As₂Sc₂Se₂Zr (Pmmm, no. 47)
functional: DFT-r2SCAN
near-Fermi-level density of states (DOS, window half-width ≈ 0.4 eV): 0.321 states/eV per atom

C54 Si₂Ti (Fddd, no. 70), (001) surface plane, 6.4 Å slab
functional: DFT-PBEsol
near-Fermi-level density of states (DOS, window half-width ≈ 0.2 eV): 0.878 states/eV per atom

MnPS₃ (C2/m, no. 12), neutral H interstitial, simulation box of 30 atoms
functional: vdW-DF
calculated largest spacing between adjacent energy levels near the Fermi level: 0.742 eV
calculated E_LUMO − E_HOMO: 0.000 eV
observed: undoped MnPS3 (monoclinic, C2/m): band gap 3.0 eV

intermetallic Hf₂CoAuSn₂ (R3m, no. 160), neutral Hf vacancy defect (4-fold site), simulation box of 24 atoms
functional: DFT-PBEsol
mean radial displacement of the defect's first coordination shell (positive outward): -0.001 Å
maximum host-atom displacement Δr_max: 0.131 Å

SSe₃W₂ (Cm, no. 8)
functional: DFT (LDA)
me*: 0.56 m₀

chalcopyrite CuInS₂, (110) surface plane, 3.9 Å slab
functional: revPBE
calculated Eg (direct): 1.318 eV
observed: bulk CuInS2 (chalcopyrite, I-42d): band gap 1.55 eV (single crystal, optical absorption)

RbO (rubidium oxide) (Immm, no. 71), (100) surface plane, 6.2 Å slab
functional: DFT-r2SCAN
electron affinity: 0.84 eV

AlGa₇N₈ (aluminum gallium nitride) (F4̄3m, no. 216)
functional: PBEsol+D3(BJ)
remark: doubtful: it includes the strain energy of another functional's geometry
ΔHf: -0.70 eV per atom

β-HgS (F-43m), neutral Hg interstitial, 32-atom cell, Hg-rich
functional: DFT-PBEsol
remark: doubtful: the cell, or its vacuum, may be too small for this result
E_form: 2.36 eV

ZrTi5N6 (C2/m), (100) surface, 19.2 Å film
functional: r2SCAN+rVV10
WF: 2.90 eV

GaInNSb (R3m, no. 160), (112̄0) surface plane, 7.7 Å slab
functional: DFT-PBEsol
surface energy γ: 0.34 J/m2

Ga3AlO6 (R3), Hg substituting for Ga (site 3 of 3), 1 in 12
functional: DFT-PBEsol
calculated largest spacing between adjacent energy levels near the Fermi level: 2.195 eV
calculated E_LUMO − E_HOMO: 0.000 eV
observed: Al0.5Ga1.5O3 (alloy, monoclinic beta, C2/m): band gap 5.15 eV (film, XPS energy loss onset)